BaPd3Ge in I4mm was studied in PET-MAD-S 1.6 (machine-learned potential) (remark: without LO-TO splitting), where its top zone-centre optical mode equals 228 cm⁻¹.

Mo3Rh2Ni in P-6m2 was studied in DFT (PBEsol), where its bulk elastic modulus equals 275 GPa.

Mn3Sn in P63/mmc was studied in HISS, where its calculated bandgap equals 0.00 eV.

Within PET-OMat-S (machine-learned potential), Ru2RhAl4 in R-3m is found to have a C44 of 24.18 GPa, a polycrystalline Poisson's ratio ν (Hill average) of 0.363, a longitudinal wave velocity of the polycrystalline aggregate of 5.835 km s⁻¹, a transverse wave speed cT in a polycrystalline solid of 2.704 km s⁻¹ and a θD^el of 367.7 K.

Within r2SCAN+SOC, AgAlS2 in Pna21 (+3% [001] uniaxial strain, lateral dimensions fixed) (remark: doubtful) is found to have a hole effective mass (harmonic mean over directions) of 1.248 m0.

Within HSE06 hybrid DFT, ZrGeO4 in I41/amd is found to have a ΔHf of -2.65 eV/atom.

TaPt2Cu in P4/mmm was studied in HSE06 hybrid DFT, where its DOS near EF (about ±0.2 eV) equals 0.355 states/eV per atom and its mean Fermi velocity ⟨vF⟩ equals 8.324 10⁵ m/s.

Within HSE06 hybrid DFT, SrCo2O3 in Cmmm (remark: doubtful) is found to have a calculated bandgap of 1.93 eV.

CoAg2 in I4/mmm was studied in r2SCAN meta-GGA (remark: doubtful: it includes the strain energy of another functional's geometry), where its ΔHf equals 0.34 eV/atom.

Within r2SCAN meta-GGA, Rb4PtAs2 in R-3m (under 1.5 GPa) is found to have an a of 5.721 angstrom, a lattice parameter c of 27.48 angstrom, a crystallographic density Dx of 4.393 g/cc, a ⟨dNN⟩ of 2.963 angstrom, a minimum first-shell distance around Pt of 2.333 angstrom and a d_max from Pt to its first coordination shell of 2.333 angstrom.

LaCoInGaBi in P-1 (ordered Pmmm structure) was studied in BEEF-vdW, where its DOS near EF (about ±0.4 eV) equals 0.612 states/eV per atom.

Experimentally, Sr2SnO4 (Cmce) has an optical gap of 4.6 eV (roughly, at an unstated temperature, by optical absorption). Ruddlesden-Popper Sr2SnO4 in I4/mmm was studied in r2SCANh, where its calculated bandgap equals 4.43 eV.

TiNb4 in C2/m was studied in HSE06 hybrid DFT, where its calculated bandgap equals 0.00 eV.

InAl3SbAs3 in P3m1 was studied in MS-B86bl, where its electron effective mass equals 0.09 m0.

Within DFT (PBEsol), Mg2Cd5Te7 in R3m (+2.25% biaxial strain in the (0001) plane) is found to have an electron effective mass of 0.08 m0.

Sr2Sc2Se5 in Ima2 was studied in PET-OMAD-S (machine-learned potential) (remark: without LO-TO splitting), where its top zone-centre optical mode equals 297 cm⁻¹.

A nanosheet of ordered Sb2S1.5Se1.5 was studied in r2SCAN meta-GGA, where its a equals 3.879 angstrom, its b equals 9.610 angstrom, its ⟨dNN⟩ equals 2.541 angstrom, its thickness between the outermost atoms equals 7.051 angstrom, its minimum first-shell distance around Se equals 2.633 angstrom and its d_max from Se to its first coordination shell equals 2.870 angstrom.

Ta2Ti2BiSb in I4mm was studied in PET-MAD-S 1.6 (machine-learned potential), where its wavenumber of the lowest-lying optical phonon at the Brillouin zone centre (negative if imaginary) equals 64.84 cm⁻¹.

Within DFT (PBEsol), CoNi2InSb in P3m1 (with the lattice vectors of PdNi2InSb) is found to have a C33 of 172.8 GPa, a C44 of 44.19 GPa, a polycrystalline Poisson's ratio ν (Hill average) of 0.311, a longitudinal wave velocity of the polycrystalline aggregate of 4.365 km s⁻¹, a transverse wave speed cT in a polycrystalline solid of 2.286 km s⁻¹ and a θD^el of 301.6 K.

Within r2SCAN+rVV10, Pd3InSn2 in P4mm is found to have a crystallographic density Dx of 9.960 g/cc, a ⟨dNN⟩ of 2.723 angstrom, an a of 3.588 angstrom, a lattice parameter c of 8.697 angstrom and an average Pd-site bond length (first coordination sphere) of 2.823 angstrom.

Within rVV10, CAsF5N2OSe2 in P21/c is found to have a cell volume per atom of 14.9 Å3/atom.

CaMgF4 in Cmcm was studied in r2SCAN meta-GGA, where its cell volume per atom equals 12.9 Å3/atom.

Within r2SCAN meta-GGA, Ti6PdSn in P-3 is found to have a ΔHf of -0.36 eV/atom.

VSnO4 in I41md (90° spiral magnetic order) was studied in DFT (PBEsol), where its total magnetic moment per atom equals 0.00 Bohr magnetons per atom.